Within r2SCAN meta-GGA, a neutral Al-on-Cr antisite in rhombohedral V₃Cr₂Al₂ in R-3m (28-atom cell, from the pure elements) (remark: doubtful: it includes the strain energy of another functional's geometry) is found to have a ΔE_f of 0.19 eV.
The (100) facet of tetragonal TiPtPdAu in I-4m2 (3.9 Å film) was studied in HSE06 hybrid DFT, where its calculated VBM–CBM gap equals 0.00 eV.
orthorhombic BaSrMgAs₂ in Cmc2₁ was studied in HSE06 hybrid DFT, where its formation energy per atom equals -1.23 eV per atom.
Within DFT (PBEsol), N incorporated on the C sublattice in rhombohedral MgTi₂C in R3m (1 in 7) is found to have an energy of substitution of -2.20 eV.
Within r2SCAN+D3(BJ), Si incorporated on the In sublattice in rhombohedral KInO₂ in R-3m (1 in 7) is found to have an energy of substitution of -0.04 eV.
The (100) surface of Ag2GaBO4 in I-4 (4.8 Å film) was studied in r2SCAN meta-GGA, where its calculated smallest direct gap equals 1.895 eV.
Within DFT (PBEsol), the (100) surface of CdHg2S3 in Imm2 (6.2 Å film) is found to have an E_surf of 0.34 J/m².
Within HISS, monoclinic Cd₂HgZn₂S₅ in Cm is found to have a calculated largest spacing between adjacent energy levels near the Fermi level of 2.418 eV and a calculated E_LUMO − E_HOMO of 2.418 eV.
Within MGGAC, the (11-20) facet of rhombohedral Bi₂SbTe in R-3m (9.2 Å film) is found to have a work function Φ of 4.36 eV.
The (11-20) surface of IrRhZn4Si2 in P-6m2 (10.1 Å film) was studied in SOGGA (remark: doubtful: the cell's symmetry or starting geometry may have kept it from a lower structure), where its work function Φ equals 4.78 eV.
Within HSE06 hybrid DFT, Cd incorporated on the Ca sublattice in tetragonal Sr₂CaAu₂ in P4/mbm (1 in 6) (remark: doubtful: it includes the strain energy of another functional's geometry) is found to have an energy of substitution of -0.05 eV.
Pb substituting for Zn (site 2 of 2) in ZnAs2 in P21/c (1 in 8) was studied in HSE06 hybrid DFT, where its calculated largest spacing between adjacent energy levels near the Fermi level equals 0.462 eV and its calculated E_LUMO − E_HOMO equals 0.462 eV. Measurements on undoped ZnAs2 (monoclinic, P21/c) find a band gap of 1.05 eV (exciton optical spectroscopy).